compound & symmetry & system & theory & remark & VBM depth below vacuum [eV] & experiment \\
\hline
LiCaSb & Pnma & (001) surface, 8.2 Å film & HSE06 & - & 3.1 & - \\
TaYBa$_2$O$_6$ (100) surface & I4/m, no. 87 & film thickness 11.8 Å & r2SCAN+D3(BJ)-ATM & - & 5.8 & - \\
BaI$_4$ (010) surface & P-1, no. 2 & film thickness 15.7 Å & HSE12 & - & 6.6 & - \\
Cd$_3$Mg$_2$Te$_5$ (100) surface & C2, no. 5 & film thickness 10.2 Å & PBEsol & - & 5.2 & - \\
Ge$_3$SiC$_4$ (010) surface & Cm, no. 8 & film thickness 13.0 Å & mBEEF & - & 5.1 & - \\
IrKSe$_2$ (11-20) surface & R-3m, no. 166 & film thickness 9.7 Å & TASK & - & 3.3 & - \\
HfSeTe (001) surface & F-43m, no. 216 & film thickness 10.9 Å & HISS & - & 5.8 & - \\
monoclinic SnCsCl$_3$ (001) surface & - & film thickness 23.0 Å & mBEEF & - & 6.2 & SnCsCl3 (Pm-3m): ionisation energy = 6.44 eV (film, UPS aligned with DFT DOS) \\
Sr$_2$Ag$_2$PBi (11-20) surface & P3m1, no. 156 & film thickness 6.9 Å & PBEsol & - & 4.0 & - \\
Hf$_3$S$_5$Te & P31m, no. 157 & free-standing 2D crystal, 4-layer & HSE06+D3 & doubtful & 6.3 & - \\
YTaN2O & Pnma & (100) surface, 11.4 Å film & r²SCAN & - & 5.6 & - \\
RbBrF$_2$ (11-20) surface & R-3m, no. 166 & film thickness 4.6 Å & PBEsol & - & 6.5 & - \\
CdZn4S2Te3 & R3m & (11-20) surface, 4.2 Å film & LDA & - & 5.9 & - \\
Pb$_2$GeBr$_6$ & P-31m, no. 162 & free-standing 2D crystal, 4-layer & LDA & - & 6.4 & - \\
MoW$_2$SiC$_4$ (11-20) surface & P3m1, no. 156 & film thickness 4.7 Å & r²SCAN & - & 4.7 & - \\
Pb$_3$MgS$_3$Se (010) surface & Cm, no. 8 & film thickness 4.1 Å & PBEsol & - & 5.0 & - \\